First-principles data

HSE06 run on VMo (space group P4/nmm), (001) surface, 12.2 Å film (remark: doubtful: the cells may differ in a second way, such as a distortion that only some of them made, so their differences needn't come from the stated change) finished: electronic DOS in a window of about ±0.2 eV centered on the Fermi energy = 1.028 states/eV per atom
r²SCAN run on MgVO3 (space group Cmcm), Fe substituting for V, 1 in 8 finished: net magnetic moment of the simulation cell (spin only) = 11 Bohr magnetons, maximum atom-resolved spin moment = 3.695 Bohr magnetons
HSE06 run on In4Ga3PAs6 (space group P1), neutral In-on-Ga antisite (In_Ga) (site 1 of 3), 28-atom supercell, referenced to the pure elements (remark: doubtful: it includes the strain energy of another functional's geometry) finished: formation energy = 0.2 eV
rVV10 run on PbBi2Po4 (space group R-3m), sheet, 2 layers finished: cleavage energy E_cl = 0.5 J m⁻²
r²SCAN run on InGaS2 (space group P21/m), (010) surface, 11.0 Å film finished: E_vac − E_VBM = 5.1 eV
HSEsol run on LiH3O2 (space group C2/m) finished: calculated energy band gap = 6.7 eV
LDA run on wurtsalt ZnZrN2 (space group P3m1), (11-20) slab, 6.5 Å thick layer finished: CBM depth below vacuum = 2.7 eV
PBEsol run on Sc2Mn2CoAl (space group C2/m) finished: ΔE_f = -0.3 eV/atom
r²SCAN run on Nb2CrCo (space group P4/mmm) (remark: doubtful: a missing or small moment may come from starting with too little spin, or none) finished: unit-cell edge length a = 3.087 Å, unit-cell edge length c = 6.022 Å, D_calc = 8.585 g/cm³, average distance from each atom to its closest neighbor = 2.649 Å, average distance d_avg from Nb to the 14 nearest atoms = 2.828 Å
SG4 run on Sc4Cu3Ag3 (space group Amm2) finished: electronic DOS in a window of about ±0.4 eV centered on the Fermi energy = 0.674 states/eV per atom, Sc2Ag3–Sc2Cu3 mixing energy (I4/mmm endmembers as reference) = 24.87 meV per atom
OFR2 run on ZrTi6SnSi3 (space group R3m) finished: ΔE_f = -0.6 eV/atom
PBEsol run on In4GaAs5 (space group I-4) finished: c44 = 37.96 GPa, Hill-averaged Poisson ratio = 0.287, empirically estimated Vickers hardness = 4.340 GPa, longitudinal sound speed in the polycrystalline material = 4.162 km/s, v_t (polycrystal) = 2.274 km/s, Debye temperature from elastic wave velocities = 251.7 K
SCAN+rVV10 run on MgHgTe2 (space group Pmn21) finished: reciprocal of the direction-averaged inverse hole effective mass = 0.374 m_e
SCAN run on LiTaO3 (space group Cmcm), (010) surface, 11.3 Å film finished: work function = 5.6 eV
PBEsol run on chalcopyrite AgAlS2, substitutional Fe on the Ag site (Fe_Ag), site fraction 1/8 finished: calculated largest spacing between adjacent energy levels near the Fermi level = 0.845 eV, calculated gap between the highest occupied and lowest unoccupied levels = 0.220 eV; vs experimental value: undoped AgAlS2 (I-42d): band gap = 3.19 eV (single crystal, 300 K, thermoreflectance)
LDA run on L12 PtCu3, (111) slab, 8.5 Å thick layer (remark: doubtful) finished: electronic DOS in a window of about ±0.2 eV centered on the Fermi energy = 0.374 states/eV per atom
HISS run on WSTe, substitutional Mo on the W site (Mo_W) (6-fold site) in a sheet, site fraction 1/12 finished: calculated largest spacing between adjacent energy levels near the Fermi level = 1.889 eV, calculated gap between the highest occupied and lowest unoccupied levels = 1.889 eV
HSE06 run on RbLiSiF6 (space group P312), neutral vacancy on the F sublattice (V_F), supercell size: 27 atoms finished: average displacement of first-nearest-neighbor atoms away from the defect site = -0.022 Å, largest displacement of a host atom = 0.156 Å
r²SCAN run on CaIrGaAl (space group C2/m), (001) slab, 14.2 Å thick layer finished: average distance from each atom to its closest neighbor = 2.582 Å, geometric slab thickness excluding atomic radii = 13.33 Å, closest atom–atom distance = 2.445 Å
PBEsol run on Y2MnPt3Ga4 (space group P-4m2), neutral Ga-on-Pt antisite (Ga_Pt) (5-fold site), supercell size: 30 atoms finished: electronic DOS in a window of about ±0.4 eV centered on the Fermi energy = 0.545 states/eV per atom, spin polarisation near the Fermi level = -9.83 %, net magnetic moment of the simulation cell (spin only) = 7.83 Bohr magnetons, maximum atom-resolved spin moment = 2.938 Bohr magnetons
EAM (force field) run on Fe3Pd2Pt2Ni2 (space group Cm) finished: v_t (polycrystal) = 1.805 km/s, Debye temperature from elastic wave velocities = 260.9 K
DD-r²SCANH run on CsAgPbF6 (space group P312) (remark: doubtful) finished: calculated largest spacing between adjacent energy levels near the Fermi level = 6.228 eV
PET-OMAD-S (machine-learned potential) run on Zr3Pd3Zn2Al (space group Amm2), neutral vacancy on the Zr sublattice (V_Zr) (site 2 of 2), 27-atom supercell, referenced to the pure elements finished: formation energy = 3.0 eV
MACE-MPA-0 (machine-learned potential) run on Ba3Ga2Si4 (space group C2/m), substitutional Sn on the Ga site (Sn_Ga), site fraction 1/6 finished: substitution energy E_sub = 0.4 eV
HSE06 run on Zr3SnO8 (space group I-42m) (remark: doubtful: the cell and its end members may not have kept one structure) finished: ZrO2–SnO2 mixing energy (P42/nmc endmembers as reference) = -11.85 meV per atom
PBEsol run on Au5AgGa (space group P4/mmm), neutral vacancy on the Ag sublattice (V_Ag), supercell size: 28 atoms finished: electronic DOS in a window of about ±0.4 eV centered on the Fermi energy = 0.321 states/eV per atom
PBEsol run on La2Pt6Ga (space group C2/m) finished: volume = 19 Å³ per atom
r²SCAN run on La3Sn4Bi (space group I4/mcm), substitutional Ga on the Sn site (Ga_Sn), site fraction 1/16 finished: unit-cell edge length a = 8.766 Å, unit-cell edge length c = 12.59 Å, ⟨d⟩ from the doped site to its 9 NNs = 3.261 Å, per-atom volume change ΔV/V_0 = -0.847 %
r²SCAN+rVV10 run on Zn2Cr3GaSe8 (space group R-3m) (remark: not the ground state) finished: maximum atom-resolved spin moment = 3.008 Bohr magnetons
PBEsol run on Sr5InGe2 (space group Fmmm), substitutional Pb on the In site (Pb_In), site fraction 1/4 finished: electronic DOS in a window of about ±0.4 eV centered on the Fermi energy = 0.726 states/eV per atom
TPSS run on IrPTe (space group P213), (001) slab, 15.1 Å thick layer finished: calculated lowest direct band-gap energy E_dir = 0.484 eV
HSE06 run on VCr8 (space group I4/mmm) (remark: doubtful: it includes the strain energy of another functional's geometry) finished: ΔE_f = 0.9 eV/atom